Computed values

CaSrSn<sub>2</sub>Se<sub>6</sub> (space group #44)
functional: HSEsol
calculated VBM–CBM gap: 0.3 eV

ordered Zr<sub>0.75</sub>Hf<sub>0.25</sub>O<sub>2</sub> (space group #38)
functional: HSE06@PBE
calculated VBM–CBM gap: 6.2 eV

Cs<sub>2</sub>HfS<sub>3</sub> (space group #11), -0.75% axial strain in the [001] direction
functional: HSE06@PBE
calculated VBM–CBM gap: 2.5 eV

Ba<sub>3</sub>MgP<sub>2</sub>O (space group #123)
functional: HSE06@PBE
calculated VBM–CBM gap: 1.1 eV

Li<sub>2</sub>NbTaO<sub>6</sub> (space group #148)
functional: HSE06@PBE
calculated VBM–CBM gap: 4.7 eV

Li4TiO4 (space group Cmcm), +2.25% shear strain between [001] and [010]
functional: HSE
calculated VBM–CBM gap: 6.4 eV

CuIn<sub>2</sub> (space group #65)
functional: PW91
calculated VBM–CBM gap: 0.0 eV

half-Heusler niobium iron antimonide
functional: HSE03
calculated VBM–CBM gap: 1.1 eV
expt.: band gap 0.41 eV (room-temperature FTIR reflectance)

rock salt strontium telluride (space group #225), +2.4% axial strain in the [001] direction
functional: HSE
calculated VBM–CBM gap: 2.7 eV
expt.: unstrained SrTe (Fm-3m): smallest direct gap 3.6 eV (optical spectroscopy)

BiSbSe3, sheet, +4.8% biaxial strain in its plane
functional: WC
remark: doubtful: the gap is so narrow that the bands may be crossed or inverted
calculated VBM–CBM gap: 0.0 eV

In<sub>2</sub>AlN<sub>3</sub> (space group #71), constrained to the Sc<sub>2</sub>AlN<sub>3</sub> lattice
functional: HSE
calculated VBM–CBM gap: 2.7 eV

TiTaSe2Te2 (space group P-6m2)
functional: r2SCAN+rVV10
calculated VBM–CBM gap: 0.0 eV

Mg<sub>3</sub>PtSe<sub>2</sub>Te<sub>2</sub> (space group #47)
functional: GGA-PBE
calculated VBM–CBM gap: 0.0 eV

CuZnS<sub>2</sub> (space group #26)
functional: GGA-PBEsol
calculated VBM–CBM gap: 0.0 eV

monoclinic indium monoselenide (space group #12)
functional: GW (G0W0 from PBE)
calculated VBM–CBM gap: 1.0 eV
expt.: InSe (phase not stated): band gap 1.25 eV

Ga3AlP2As2 (space group Cm), -0.75% uniaxial strain along [001]
functional: GGA-PBEsol
calculated VBM–CBM gap: 1.0 eV

ZrMo3Se3Te5 (space group Pm), +0.75% biaxial strain in the (001) plane
functional: r²SCAN
calculated VBM–CBM gap: 0.0 eV

ZrMo2N3 (space group P6322), +2.4% biaxial strain in the (11-20) plane, other dimensions held
functional: LDA
calculated VBM–CBM gap: 0.0 eV

Ba<sub>2</sub>HfZrO<sub>6</sub> (space group #123), P = 6 GPa
functional: LDA
calculated VBM–CBM gap: 3.3 eV

Mg<sub>2</sub>SnSiN<sub>4</sub> (space group #82), ε<sub>biax</sub> = +4.5% in the (001) plane
functional: HSE06@PBE
calculated VBM–CBM gap: 3.2 eV

fluorite calcium fluoride
functional: GW (G0W0 from LDA)
calculated VBM–CBM gap: 10.8 eV
expt.: band gap 12.0 eV (298 K)

ZrTi2VSi4 (space group Pmm2)
functional: GGA-PBEsol
calculated VBM–CBM gap: 0.0 eV

ZrNbCN (space group #123), ε<sub>biax</sub> = +0.5% in the (001) plane
functional: LDA (VWN)
calculated VBM–CBM gap: 0.0 eV

vacancy-ordered double perovskite cesium hexaiodostannate, -2.25% axial strain in the [111] direction
functional: TPSS
calculated VBM–CBM gap: 0.3 eV

anatase-type stannic oxide (space group #141), -2% axial strain in the [110] direction
functional: HSE06@PBE
calculated VBM–CBM gap: 3.3 eV
expt.: unstrained SnO2 (phase not stated): band gap 3.5 eV (before swift heavy ion irradiation)

ordered ZnSe<sub>0.5</sub>Te<sub>0.5</sub> (space group #160)
functional: HSE03
calculated VBM–CBM gap: 1.3 eV
expt.: ZnSe0.5Te0.5 (alloy, F-43m): band gap 2.3 eV

In<sub>3</sub>GaTeSe<sub>3</sub> (space group #156), +2% uniaxial deformation along [0001], cell otherwise fixed
functional: HSE06@PBE
calculated VBM–CBM gap: 1.0 eV

Cu<sub>4</sub>OCl<sub>2</sub> (space group #139), P = 9 GPa
functional: GGA-PBEsol
remark: doubtful: the gap is so narrow that the bands may be crossed or inverted
calculated VBM–CBM gap: 0.0 eV

TiSi<sub>2</sub>O<sub>6</sub> (space group #21), P = 6 GPa
functional: HSE
calculated VBM–CBM gap: 6.2 eV

hexagonal chromium disilicide
functional: optB88-vdW
calculated VBM–CBM gap: 0.4 eV
expt.: band gap 0.35 eV (C40, single crystal)

calcium nitride hydride (Ca<sub>2</sub>NH) (space group #164), -3% axial strain in the [0001] direction
functional: GGA-PBE
calculated VBM–CBM gap: 1.6 eV

cadmium(II) chloride (CdCl<sub>2</sub>), two-dimensional (2D) nanosheet
functional: HSE
calculated VBM–CBM gap: 5.3 eV